DFT results

ordered Mg1.5Zn1.5La (R3m, no. 160), (11-20) facet, film 10.0 angstroms in thickness | SG4 | work function 3.31 eV
HfVS2Se2 (Pm), sheet, 1 layer | rVV10 | cleavage energy Ecl 0.43 J/m2
Au3InSbBi (P2_1/m, no. 11), (010) facet, film 4.1 angstroms in thickness | r²SCAN | average DOS within approximately ±0.2 eV of the Fermi level 0.374 states/eV per atom
VNi2Ge (P21/m), (010) surface, 5.7 Å film | r²SCAN | work function 4.67 eV
MnS2 (P6_3mc, no. 186), free-standing 2D crystal, 4 ML | rev-vdW-DF2 | theoretical band-gap energy 0.00 eV [observed: bulk MnS2 (Pa-3): band gap = 2.0 eV (approximate value quoted from Zhou et al.)]
NiTaSi (R-3m, no. 166) | HSE06 | average DOS within approximately ±0.2 eV of the Fermi level 0.392 states/eV per atom
Rb2MgZn2Se4 (C2/m), (010) surface, 8.0 Å film | WC | CBM depth below vacuum 3.12 eV
Sn5NiY3 (P-62m, no. 189), (10-10) facet, film 6.6 angstroms in thickness | HSE06 | theoretical band-gap energy 0.00 eV
Ag5La4Sr (P4/mmm, no. 123), (110) facet, film 8.0 angstroms in thickness | PBEsol (remark: doubtful: the cells may differ in a second way, such as a distortion that only some of them made, so their differences needn't come from the stated change) | work function 2.96 eV
Zn4NiRh3 (P4/mmm, no. 123), manganese on the nickel site, 1 out of 4 | PBEsol | average DOS within approximately ±0.4 eV of the Fermi level 0.628 states/eV per atom | spin polarization ratio near the Fermi energy -8.21 % | net magnetic moment of the simulation cell (spin only) 3.998 Bohr magnetons | maximum local spin moment 3.481 Bohr magnetons
Ga4Al2N5P (Cm), neutral P-on-Ga antisite (site 4 of 4), 36-atom cell, from the pure elements | r2SCAN+D4 (remark: doubtful: it includes the strain energy of another functional's geometry) | E_form 3.89 eV
Rb2CN2 (C2/m, no. 12), neutral rubidium-site vacancy, 35-site supercell | HSE06 | theoretical largest spacing between adjacent energy levels near the Fermi level 3.838 eV | theoretical occupied-unoccupied gap 0.000 eV | net magnetic moment of the simulation cell (spin only) 1 Bohr magnetons | maximum local spin moment 0.046 Bohr magnetons
TiP2S6 (R3, no. 146), neutral lithium in an interstitial position, 36-site supercell | PBEsol | net magnetic moment of the simulation cell (spin only) 1 Bohr magnetons | maximum local spin moment 0.335 Bohr magnetons
ZnNiRh4 (C2/m, no. 12), (010) facet, film 3.9 angstroms in thickness | PBEsol | work function 4.50 eV
Au3Mn (Fmmm, no. 69), neutral gold-site vacancy (site 2 of 3), 32-site supercell | r²SCAN | average DOS within approximately ±0.4 eV of the Fermi level 0.302 states/eV per atom | net magnetic moment of the simulation cell (spin only) 0.000 Bohr magnetons | maximum local spin moment 4.434 Bohr magnetons
Al (P4_132, no. 213) | HSE06 | theoretical band-gap energy 0.00 eV [observed: Al (Fm-3m): band gap = 0 eV (a metal, no gap)]